Simulation summary

crystal; space group; case; method; remark; calculated E_g (direct) [eV]; experiment
CsInO2; P63/mmc; -; HSE06@PBE; -; 3.597; -
InSbSTe2; No. 160; 2D slab, 1-layer-thick film; LDA (VWN); -; 0.765; -
(10-10)-oriented lithium bismuthide surface; No. 194; film thickness 8.3 Å; PBE; doubtful: the gap is so narrow that the bands may be crossed or inverted; 0.053; -
(010)-oriented BeHgZnTe3 surface; No. 8; film thickness 4.3 Å; HSE06@PBE; -; 2.704; -
ε-gallium telluride; -; 2D slab, 1-layer-thick film; HSE06; -; 2.620; GaTe (P63/mmc): smallest direct gap 1.45 eV (film, optical transmission)
(11-20)-oriented wurtzite cadmium telluride surface; No. 186; film thickness 11.5 Å; PBEsol; -; 1.496; CdTe (P63mc): band gap 1.47 eV (film, UV-Vis absorption)
rhombohedral bismuth(III) selenide; -; 2D slab, 3-layer-thick film; PBE+D3(BJ); -; 0.378; Bi2Se3 (tetradymite-type layered, R-3m): optical gap 0.58 eV (few layers, film, 4 layers, optical absorption)
TiGeO4; P21/c; (001) surface, 4.9 Å film; optB88-vdW; -; 2.539; -
ZrSiC2; No. 186; -; PBE0@PBE; -; 2.282; -
(0001)-oriented hexagonal lanthanum chloride surface; -; film thickness 10.8 Å; HSE06; -; 5.720; bulk LaCl3 (P63/m): band gap 7.0 eV
(100)-oriented Ge4S3Se5 surface; No. 5; film thickness 5.1 Å; PBEsol; -; 1.460; -
Bi2SSeTe; No. 160; 2D slab, 2-layer-thick film; r2SCAN; -; 0.697; -
BaNCSCl; P21/m; (010) surface, 6.9 Å film; HSE06@PBE; -; 5.104; -
GaAlWO6; No. 113; -; PBE; -; 1.325; -
ZrSSe; P3m1; -; HSE06; -; 2.003; -
zinc-blende CuCl; F-43m; -; HSEsol; -; 2.221; band gap 3.4 eV